DFT results

Within PBEsol, the (100) facet of orthorhombic CGe4Si5 (Imm2) (3.7 Å film) is found to have an electron affinity of 4.4 eV.
rhombohedral ordered Na0.5Li0.5TaO3 (R3) was studied in PBEsol, where its mean electronic relative permittivity equals 5.114, its long-wavelength refractive index (mean over directions) equals 2.261 and its birefringence (extraordinary less ordinary index) equals 0.011.
The (110) facet of β-HgS (18.7 Å film) was studied in PBE+D3, where its ionization potential equals 5.5 eV. Measurements on HgS (phase not stated) find an ionisation energy of 5.9 eV (photoelectric threshold).
A neutral N vacancy (site 2 of 2) in Zr5CN4 (C2/m) (30-atom cell) was studied in r2SCAN, where its density of states within about 0.4 eV of the Fermi level equals 0.299 states/eV per atom.
A substitutional antimony impurity at the silicon site in tetragonal AsMoSi (P4/nmm) (1 in 8) was studied in PW91 (remark: doubtful: it includes the strain energy of another functional's geometry), where its substitution energy equals 2.3 eV.
monoclinic CSi (P21) was studied in GFN1-xTB (tight binding), where its density of states within about 0.4 eV of the Fermi level equals 0.216 states/eV per atom.
A sheet of hexagonal AsB (P63/mmc) (3 layers) was studied in rev-vdW-DF2 (remark: doubtful: the gap is so narrow that the bands may be crossed or inverted), where its computed band gap equals 0.1 eV. Measurements on bulk AsB (zincblende, F-43m) find a band gap of 1.82 eV.
Within PBE, the (010) surface of Ta2O5 (Cmmm) (6.6 Å film) is found to have a computed smallest direct gap of 2.971 eV. Experimentally, bulk Ta2O5 (Amm2) has a band gap of 4.0 eV (powder, diffuse reflectance).
The (110) facet of tetragonal ordered Sr0.5Ca0.5Te (P4/mmm) (12.9 Å film) was studied in PBEsol+D3(BJ), where its electron affinity equals 2.6 eV.
EuAg4Au (Cmmm) was studied in PBEsol, where its computed band gap equals 0.0 eV.
monoclinic Ni2PdSi4Ti (Pm) was studied in PBEsol, where its energy of formation equals -0.5 eV per atom.
Within PBEsol, rhombohedral GaO6Sc3 (R3) is found to have a volume of 12 Å³ per atom.
Within r2SCAN, the (11-20) facet of rhombohedral ordered Sn0.5Ge0.25Si0.25 (R3m) (8.5 Å film, hydrogen-capped) is found to have a computed smallest direct gap of 1.157 eV.
The (11-20) facet of hexagonal Au2Ba (P6/mmm) (4.8 Å film) was studied in PBEsol, where its mean distance to the nearest neighbour equals 2.957 Å, its distance between the film's outermost nuclei equals 2.602 Å and its shortest distance between two atoms equals 2.806 Å.
Within revPBE, the (11-20) facet of rhombohedral IrRu (R-3m) (6.8 Å film) is found to have a density of states within about 0.2 eV of the Fermi level of 1.398 states/eV per atom.
Within PBEsol, Zn substituting for Al in zinc-blende AlAs (F-43m) (1 in 16) (remark: doubtful: it includes the strain energy of another functional's geometry) is found to have a substitution energy of 1.4 eV.
half-Heusler PdSnZr was studied in HSE06, where its computed widest gap near the Fermi level equals 0.669 eV and its computed gap between filled and empty levels equals 0.669 eV.
Within PBEsol, orthorhombic CrO4Ta (Cmmm) is found to have a lowest optical phonon at the zone centre (negative if imaginary) of 90.23 cm⁻¹.
A (10-10) film of Ru (about 9 Å thick, with Co for the outermost Ru) was studied in PBE (remark: doubtful), where its work function equals 4.9 eV.
A substitutional indium impurity at the lead site in rock-salt PbS (1 in 16) was studied in LAK (remark: doubtful: it includes the strain energy of another functional's geometry), where its substitution energy equals 0.7 eV.
Within r2SCAN, a substitutional indium impurity at the vanadium site in rhombohedral B2MnO6V (R-3) (1 in 4) (remark: doubtful: it includes the strain energy of another functional's geometry) is found to have a substitution energy of 2.2 eV.
A neutral germanium-on-nitrogen antisite defect (next to 3 Ge and 1 Sn) in cubic ordered Sn0.5Ge2.5N4 (F-43m) (28-atom cell, from the pure elements) was studied in PBEsol (remark: doubtful: it includes the strain energy of another functional's geometry), where its defect formation energy equals 6.3 eV.
Within SevenNet-l3i5 (machine-learned potential), the (010) surface of Ti2CN (C2/m) (4.5 Å film) is found to have a surface energy of 3.1 J/m².
Within PBE, MgBe2B2O6 (Pnnm) is found to have a computed band gap of 6.1 eV.